At the DFT (r2SCAN) level, a (0001) slab of Zr3Re5Be intermetallic [R-3] shows a surface formation energy of 2.41 J/m^2. At the DFT (r2SCAN) level, CaGe2S5 (001) [Cmce] shows a surface formation energy of 0.14 J/m^2. At the DFT (r2SCAN) level, Sr2YTaO6 [P21/c] shows a calculated energy gap of 4.43 eV. Experimentally, it has a band gap of 4.7 eV (powder, diffuse reflectance). According to r2SCAN+rVV10, K3Na3Bi7Te14 [R-3] has a bulk modulus B of 27 GPa. At the a learned potential, on a structure that the potential relaxed and DFT didn't level, Mg2Hf7O2N7 [I4/mmm] shows an equilibrium volume V0 from ML force field relaxation only (no DFT relaxation) of 11.18 Å³/atom, an E_f (MLIP energy and geometry, not DFT-relaxed) of -2.099 eV per atom and a ML-potential decomposition energy (negative if stable, structure relaxed by the potential and not by DFT) of 77 meV atom⁻¹. According to DFT (r2SCAN), a (001) slab of gadolinium palladium oxide Gd2Pd2O7 [P21] has an ionisation energy of 5.61 eV. According to hybrid DFT (HSE06), silver metaborate [Cc] has a calculated energy gap of 2.77 eV. At the r2SCAN+rVV10 level, Sr4LaAsSe4 [P42/m] shows a G of 33 GPa and a Young's modulus E of 82 GPa. At the DFT (r2SCAN) level, the strontium cobalt ruthenium oxide Sr2CoRuO6 [C2] shows a V/N of 12.0 Å³/atom. According to DFT (r2SCAN), Ni2GaGe3 [Pn-3m] has an E_form of -0.19 eV per atom. At the DFT (r2SCAN) level, the zirconium tantalum silicide ZrTaSi4 [F222] shows a D_calc of 6.92 g cm⁻³, an energy relative to competing phases of 82 meV atom⁻¹, an atomization energy per atom of 5.85 eV per atom and a total density of states (TDOS) at EF of 0.19 per eV per atom. According to DD-r2SCANH with spin-orbit coupling, Zn3Ge5Re4O6N10 [R3m] has a calculated energy gap of 2.49 eV.